Experimentally, unstrained AlFe2Mn (Fm-3m) has a saturation moment per atom of 0.395 μB (magnetization). When AlFe2Mn in I4/mmm, no. 139 ((100) biaxial strain, ε = -1%) is calculated with PBEsol, the net magnetic moment is 0.00 μB/atom.
We ran PBE on a sheet of aluminum nitride (+1.6% in-plane biaxial strain) and found that its ionization energy is 5.31 eV.
When NbTaC in P3m1, no. 156 ((0001) biaxial strain, ε = -1.5%) is calculated with PET-MAD-S 1.6 (machine-learned potential), the volume is 13.7 Å³/atom.
When a sheet of SnCdI4 (in the unit cell of PbSnI4) is calculated with HSE06, the electron affinity is 3.79 eV.
Measurements on Fe0.25Pt0.75 (alloy, Fm-3m) find a saturation moment per atom of 0.94 μB (4.2 K, magnetization). When L12 Pt3Fe in Pm-3m, no. 221 is calculated with r2SCAN (remark: not the ground state), the net magnetic moment is 1.16 μB/atom.
When Sn2Pb2S3Se in R3m, no. 160 is calculated with PET-MAD-S 1.6 (machine-learned potential), the volume is 26.4 Å³/atom.
We ran PBE on ordered KBr0.5I0.5 in P4/mmm, no. 123 (+4.5% [100]/[001] shear strain) (remark: without LO-TO splitting) and found that its highest zone-center phonon frequency is 132 cm-1.
Measurements on SnO2 (P42/mnm) find a bulk modulus of 205 GPa. We ran PBE on fluorite-type SnO2 in Fm-3m and found that its bulk modulus is 187 GPa.
In experiments on Al2CuIr (Cmme), a = 5.065 Å (X-ray powder diffraction, on the paper's own axes). We ran PBEsol on Al2CuIr in Cmme, no. 67 ((010) biaxial strain, ε = +1.2%) and found that its lattice constant a is 5.127 Å, its lattice constant b is 7.990 Å, its lattice constant c is 5.263 Å, its density is 9.541 g/cm³, its mean distance to the nearest neighbour is 2.550 Å and its shortest distance from Ir to its first shell of neighbours is 2.559 Å.
We ran SevenNet-l3i5+D3(BJ) (machine-learned potential) on LaBiO3 in R3c (+2% uniaxial strain along [0001], other dimensions held) and found that its energy relative to the unstrained cell is 1.430 meV/atom and its uniaxial stress, positive in tension is 1.360 GPa.
We ran LDA (VWN) on Co3Ni2Si10 in I4/mmm and found that its calculated band gap is 0.00 eV.
When Pt3InAgO8 in R3m, no. 160 is calculated with PBEsol, the calculated smallest direct gap is 0.724 eV.
As measured, ZnSe (F-43m) has a Poisson's ratio of 0.28 (sphalerite, CVD material), a longitudinal speed of sound of 4.58 km/s, a transverse speed of sound of 2.46 km/s and a Debye temperature of 270 K (calorimetric, T to 0 limit, from fit to heat capacity data). When sphalerite zinc(II) selenide is calculated with PBEsol+D3(BJ)+SOC, the Poisson's ratio (Hill average) is 0.318, the longitudinal speed of sound in a polycrystal is 4.446 km/s, the transverse speed of sound in a polycrystal is 2.296 km/s and the elastic Debye temperature is 274.1 K.
We ran AM05 on wurtzite boron antimonide and found that its elastic constant C33 is 255.7 GPa, its elastic constant C44 is 71.52 GPa, its Poisson's ratio (Hill average) is 0.159, its Vickers hardness (empirical estimate) is 13.09 GPa, its longitudinal speed of sound in a polycrystal is 5.943 km/s and its transverse speed of sound in a polycrystal is 3.783 km/s.
We ran LDA on InBN2 in R3m, no. 160 and found that its lowest optical phonon at the zone centre (negative if imaginary) is 168.6 cm⁻¹.
We ran SevenNet-l3i5+D3(BJ) (machine-learned potential) on ordered SnS0.75Se1.25 in Cm, no. 8 (remark: without LO-TO splitting) and found that its highest zone-center phonon frequency is 286 cm-1.
We ran GFN1-xTB (tight binding) on 413 MAX phase AlTi4N3 ((0001) biaxial strain, ε = +1.6%) and found that its energy relative to the unstrained cell is 5.885 meV/atom and its mean in-plane stress, positive in tension is 5.463 GPa.
When a sheet of lead titanium oxide is calculated with PBEsol, the height between the outermost atoms is 4.449 Å, the lattice constant a is 5.149 Å and the mean distance from the Pb site to its 3 nearest neighbours is 2.224 Å.
We ran PBEsol on SiGe in I-4m2 and found that its lattice constant a is 4.931 Å, its lattice constant c is 2.751 Å, its density is 5.002 g/cm³, its mean distance to the nearest neighbour is 2.559 Å and its shortest distance from Si to another atom is 2.559 Å.
We ran r2SCAN+D3(BJ) on Al4TeSe2S in P3m1, no. 156 and found that its calculated band gap is 0.87 eV.
We ran PBEsol on ordered CoGe0.25Si0.75 in R3, no. 146 (+1.5% [0001] uniaxial strain, lateral dimensions fixed) and found that its lowest optical phonon at the zone centre (negative if imaginary) is 177.6 cm⁻¹.
We ran PBE on a sheet of NbWSe4 (+1.5% biaxial strain in its plane) and found that its density of states within about 0.2 eV of the Fermi level is 0.536 states/eV per atom, its energy relative to the unstrained cell is 5.321 meV/atom and its mean in-plane stress, positive in tension is 1.766 N/m.
When Bi2Ag2S3Te3 in Cm, no. 8 is calculated with PBEsol (remark: doubtful: it includes the strain energy of another functional's geometry), the formation energy is 0.01 eV/atom.
When VZrS4 in P-3m1, no. 164 ((0001) biaxial strain, ε = +0.5%) is calculated with PBE+D3(BJ), the net magnetic moment is 0.17 μB/atom.
When NiPt3Ti4Ge4 in R3m, no. 160 ((0001) biaxial strain, ε = +3%) is calculated with mBJ, the calculated band gap is 0.72 eV.
When ordered PbS0.25Se0.75 in P-6m2, no. 187 is calculated with r2SCAN, the formation energy is -0.56 eV/atom.
When MgCd3Zn2S6 in P3m1 (+0.75% uniaxial strain along [1-100]) is calculated with PET-OMat-S (machine-learned potential), the energy relative to the unstrained cell is 0.249 meV/atom and the uniaxial stress, positive in tension is 0.445 GPa.
When MgRb2F4 in I4/mmm, no. 139 (in the unit cell of K2MgF4) is calculated with PBE, the calculated band gap is 7.17 eV.
We ran PBEsol on Mo3Co in R-3m, no. 166 (remark: not the ground state) and found that its calculated band gap is 0.00 eV.
When ordered CoGe0.4Si0.6 in P4/mmm, no. 123 ((001) biaxial strain, ε = +2.25%) is calculated with r2SCAN, the net magnetic moment is 0.44 μB/atom.
When Al5Ga5C6As2 in P3m1, no. 156 is calculated with PBEsol, the density is 4.679 g/cm³, the mean distance to the nearest neighbour is 2.066 Å, the lattice constant a is 3.463 Å, the lattice constant c is 24.11 Å and the mean distance from the As site to its 4 nearest neighbours is 2.363 Å.
When SnHf2GeO8 in Immm, no. 71 ((100) biaxial strain, ε = -0.5%) is calculated with PBEsol, the calculated band gap is 2.00 eV.